DFT results

We ran BEEF-vdW on TiMoReS6 (Cm) (at 3 GPa) and found that its volume per atom is 17.6 Å3/atom.
Experimentally, MgLa2TiO6 (P21/c) has a volume of 12.10 Å³/atom (diffraction). We ran B3LYP on MgLa2TiO6 (No. 148) and found that its volume per atom is 12.4 Å3/atom.
When Al4As3Bi (No. 215) is calculated with PET-OMAD-S (machine-learned potential), the volume per atom is 24.9 Å3/atom.
We ran PBEsol on TaMo6 (No. 166) (+2% biaxial strain in the (0001) plane) and found that its volume per atom is 15.9 Å3/atom.